Computed values

MgAgZnGe in F-43m was studied in SevenNet-l3i5 (machine-learned potential), where its formation energy equals 0.02 eV per atom. Within DFT-PBE, Mo3Mn20C6 in Fm-3m is found to have a formation energy of -0.06 eV per atom. Within DFT (r2SCAN), tetragonal InSc$_{2}$YN$_{4}$ in I4/mmm (remark: doubtful: it includes the strain energy of another functional's geometry) is found to have a formation energy of -1.49 eV per atom. Pb3Ti2SnO9 in Pm was studied in DFT-PBEsol, where its formation energy equals -2.10 eV per atom. Within DFT (r2SCAN), tetragonal ScTiLa$_{2}$O$_{6}$ in P4/mmm (remark: doubtful: it includes the strain energy of another functional's geometry) is found to have a formation energy of -3.59 eV per atom. hexagonal PtSi in P6$_{3}$/mmc was studied in PET-MAD-S 1.6 (machine-learned potential), where its formation energy equals -0.64 eV per atom. Measurements on PtSi (Pnma) find a formation enthalpy of -120 kJ/mol (298.15 K). Within DFT-PBE, trigonal GeSiO$_{4}$ in P$\bar{3}$m1 is found to have a formation energy of -2.08 eV per atom. ScInSi2O7 in C2/m was studied in MACE-MPA-0 (machine-learned potential), where its formation energy equals -2.87 eV per atom.